Simulation summary

compound & space group & case & method & remark & average volume per atom [Å^3/atom] & measured \\
\hline
SnGe6C & P3m1 & +2% uniaxial strain along [0001] & DFT-PBEsol & - & 21.4 & - \\
L12 Ni$_3$Al & - & at 8 GPa & DFT-PBEsol & - & 10.5 & - \\
4H-SrMnO$_3$ & - & +1.6% uniaxial strain along [1-100] & CHGNet 0.3.0 (machine-learned potential) & not the ground state & 12.4 & unstrained SrMnO3 (P63/mmc): volume = 11.64 Å³/atom (diffraction) \\
monoclinic Ge$_3$Si$_7$ & Cm & -1.6% uniaxial strain along [010] & DFT-PBE & - & 21.2 & - \\
monoclinic MgZn$_6$O$_7$ & C2/m & - & DFT (LDA) & - & 9.3 & - \\
monoclinic ZrSi$_2$O$_6$ & C2 & - & DFT-PBEsol & - & 15.6 & - \\
tetragonal Pb$_2$CaCl$_6$ & I4/mmm & - & DFT (r2SCAN) & - & 29.2 & - \\
SnGeSi6 & R3m & +3.6% biaxial strain in the (0001) plane & DFT-PBEsol & - & 23.2 & - \\
orthorhombic Hf$_2$ZrNbO$_8$ & Pmm2 & -0.8% biaxial strain in the (001) plane & DFT-PBEsol & - & 10.7 & - \\
cubic NiHg$_4$ & Im-3m & at 4.5 GPa & DFT-PBEsol & - & 20.7 & - \\
monoclinic AuFeO$_2$ & C2/m & - & DFT-PBEsol & - & 11.8 & - \\
rhombohedral Li$_8$VO$_6$ & R-3 & - & DFT (LDA) & - & 7.8 & - \\
In2PSb & P3m1 & +1% biaxial strain in the (11-20) plane & MACE-MPA-0 (machine-learned potential) & - & 31.5 & - \\
tetragonal Al$_2$PSb & P-4m2 & - & MACE-MPA-0+D3(BJ) (machine-learned potential) & - & 24.0 & - \\
trigonal PbMgSeTe & P3m1 & - & DFT-PBEsol & - & 34.3 & - \\
orthorhombic Ti$_2$CdSi & Imma & - & PET-OMAD-S (machine-learned potential) & - & 15.9 & - \\
Ge2SiN4 & P21/m & - & SevenNet-0 (machine-learned potential) & - & 11.9 & - \\
tetragonal TmCr$_4$Al$_8$ & I4/mmm & - & DFT-PBE & - & 15.4 & - \\
face-centered cubic Pd & - & - & DFT-PBE & - & 15.3 & volume = 14.75 Å³/atom (diffraction) \\
rhombohedral Bi$_2$RuFeO$_6$ & R3 & -4.5% biaxial strain in the (0001) plane & DFT-PBE & - & 12.6 & - \\
trigonal HgO & P3$_2$21 & - & PBE+D3 & - & 16.0 & HgO (Imm2): volume = 16.13 Å³/atom (diffraction) \\
C15b ZrNi$_5$ & - & -0.8% biaxial strain in the (111) plane & DFT-PBE & - & 12.4 & - \\
tetragonal CdMnTe$_2$ & I-42d & - & DFT-PBE & not the ground state & 33.9 & - \\
trigonal SnMoS$_3$Se & P3m1 & - & r2SCAN+rVV10 & - & 21.4 & - \\
monoclinic TiSiC$_2$ & Cm & - & DFT-PBEsol & - & 11.6 & - \\
cubic BaZrO$_3$ & Pm-3m & -1.2% uniaxial strain along [111] & DFT (LDA) & - & 14.3 & unstrained BaZrO3 (Pm-3m): volume = 14.73 Å³/atom (diffraction) \\
La2AuCoSb4 & P-4m2 & +0.75% biaxial strain in the (001) plane & DFT (LDA) & - & 24.1 & - \\
2H-SiC & P6$_3$mc & -1.5% biaxial strain in the (0001) plane & Vashishta (force field) & - & 10.0 & unstrained SiC (P63mc): volume = 10.34 Å³/atom (diffraction) \\
monoclinic CdZn$_2$O$_3$ & Cm & - & PET-OMat-S (machine-learned potential) & - & 13.8 & - \\
thortveitite (Sc2Si2O7) & C2/m & - & PET-MAD-S 1.6 (machine-learned potential) & - & 11.5 & volume = 11.47 Å³/atom (diffraction) \\
MoSe3 & P21/m & - & rVV10 & - & 27.8 & - \\
rhombohedral SnGe & R3m & - & PET-MAD-S 1.6 (machine-learned potential) & - & 29.2 & - \\